DFT results

At the SevenNet-0 (machine-learned potential) level, CeScSi (cerium scandium silicide) [I4/mmm] (biaxial ε_∥ = -1%, (001) plane) (remark: without LO-TO splitting) shows a top zone-centre optical mode of 222 cm⁻¹.
According to PBEsol, barium triselenide (BaSe3) [P-42_1m] (lattice fixed to that of BaTe3) (remark: without LO-TO splitting) has a top zone-centre optical mode of 233 cm⁻¹.
At the PBEsol level, TiTa2Nb3 intermetallic [P4/mmm] (remark: without LO-TO splitting) shows a top zone-centre optical mode of 209 cm⁻¹.
At the PET-MAD-S 1.6+D3(BJ) (machine-learned potential) level, Ca2In2S5 [P-3m1] (-1.6% biaxial strain in the (0001) plane) (remark: without LO-TO splitting) shows a top zone-centre optical mode of 412 cm⁻¹.
According to r2SCAN, Na2CuAs (sodium copper arsenide) [Cmcm] (remark: without LO-TO splitting) has a top zone-centre optical mode of 296 cm⁻¹.
At the HSE12 level, Pb4Si3C [P3m1] (remark: without LO-TO splitting) shows a top zone-centre optical mode of 505 cm⁻¹.
At the PBEsol level, LiFeBr4 (lithium iron bromide) [I-4] (remark: without LO-TO splitting) shows a top zone-centre optical mode of 304 cm⁻¹.
According to rVV10, Bi4SOSe2Cl4 [Cm] (uniaxial strain ∥ [001]: +4.5%) (remark: without LO-TO splitting) has a top zone-centre optical mode of 419 cm⁻¹.
At the PBEsol level, BeZn4S4Se [R3m] (remark: without LO-TO splitting) shows a top zone-centre optical mode of 582 cm⁻¹.
According to LDA, CsRbHCl [R3m] (+1.6% biaxial strain in the (0001) plane) (remark: without LO-TO splitting) has a top zone-centre optical mode of 573 cm⁻¹.
According to r2SCAN, zinc-blende cadmium(II) telluride [F-43m] (uniaxial strain ∥ [110]: -0.8%) (remark: without LO-TO splitting) has a top zone-centre optical mode of 137 cm⁻¹. When unstrained CdTe (F-43m) is measured, the highest zone-centre phonon is 141 cm⁻¹ (Raman scattering).
At the PBEsol level, Na2GeBr4 [Cmmm] (lattice fixed to that of Na2SnBr4) (remark: without LO-TO splitting) shows a top zone-centre optical mode of 189 cm⁻¹.
At the MACE-MPA-0 (machine-learned potential) level, Sc2InSe (scandium indium selenide) [R3m] (remark: without LO-TO splitting) shows a top zone-centre optical mode of 226 cm⁻¹.
At the rVV10 level, SnBr2 [C2/m] (remark: without LO-TO splitting) shows a top zone-centre optical mode of 153 cm⁻¹.
At the Hartree-Fock+SOC level, Rb2CuAuC4 [Pmmm] (at 1 GPa) (remark: without LO-TO splitting) shows a top zone-centre optical mode of 2263 cm⁻¹.
According to PET-OMAD-S (machine-learned potential), TiVW2N2 [Imm2] (remark: without LO-TO splitting) has a top zone-centre optical mode of 675 cm⁻¹.
At the PBEsol level, TaW [Cmmm] (remark: without LO-TO splitting) shows a top zone-centre optical mode of 199 cm⁻¹.
At the PBEsol level, WAlN2 (tungsten aluminum nitride) [P3m1] (remark: without LO-TO splitting) shows a top zone-centre optical mode of 766 cm⁻¹.
At the PET-OMAD-S (machine-learned potential) level, TiRuW2N4 (titanium ruthenium tungsten nitride) [Amm2] (remark: without LO-TO splitting) shows a top zone-centre optical mode of 645 cm⁻¹.
At the PBEsol level, K3NaMoWO8 [P3m1] (uniaxial strain ∥ [11-20]: +1%) (remark: doubtful: the cells may differ in a second way, such as a distortion that only some of them made, so their differences needn't come from the stated change; without LO-TO splitting) shows a top zone-centre optical mode of 939 cm⁻¹.
At the SevenNet-0 (machine-learned potential) level, Ir2PdLi3 intermetallic [Cmmm] (remark: without LO-TO splitting) shows a top zone-centre optical mode of 479 cm⁻¹.
At the PBEsol level, MnGaSi (manganese gallium silicide) [I4/mmm] ((001) in-plane biaxial strain of +2%, no out-of-plane cell relaxation) (remark: without LO-TO splitting) shows a top zone-centre optical mode of 445 cm⁻¹.
According to r2SCAN, CdSnTeO6 [P312] (remark: without LO-TO splitting) has a top zone-centre optical mode of 684 cm⁻¹.
According to LDA, Cu3Au-type Pt3Cd ((001) in-plane biaxial strain of +1.6%, no out-of-plane cell relaxation) (remark: without LO-TO splitting) has a top zone-centre optical mode of 191 cm⁻¹.
At the BEEF-vdW level, BaCdO2 (barium cadmium oxide) [P3_121] (remark: without LO-TO splitting) shows a top zone-centre optical mode of 493 cm⁻¹.
At the PBEsol level, TaNi2Si2 (tantalum nickel silicide) [I4/mmm] (remark: without LO-TO splitting) shows a top zone-centre optical mode of 562 cm⁻¹.
At the GFN1-xTB (tight binding) level, In5P4Sb [I-4m2] (remark: without LO-TO splitting) shows a top zone-centre optical mode of 345 cm⁻¹.
At the r2SCAN+D3(BJ) level, NaLaTe2 (sodium lanthanum telluride) [R-3m] (remark: without LO-TO splitting) shows a top zone-centre optical mode of 160 cm⁻¹.
According to r2SCAN, MgHgZn2S4 (magnesium mercury zinc sulfide) [P-4m2] (remark: without LO-TO splitting) has a top zone-centre optical mode of 385 cm⁻¹.
According to PBEsol, LiTaN2 (lithium tantalum nitride) [I-42d] (remark: without LO-TO splitting) has a top zone-centre optical mode of 920 cm⁻¹.
At the PBEsol level, Mg2PN3 [Cmc2_1] (biaxial ε_∥ = -1%, (100) plane) (remark: without LO-TO splitting) shows a top zone-centre optical mode of 990 cm⁻¹.
At the PBEsol level, Ga2Al3N5 (gallium aluminum nitride) [R3m] (remark: without LO-TO splitting) shows a top zone-centre optical mode of 825 cm⁻¹.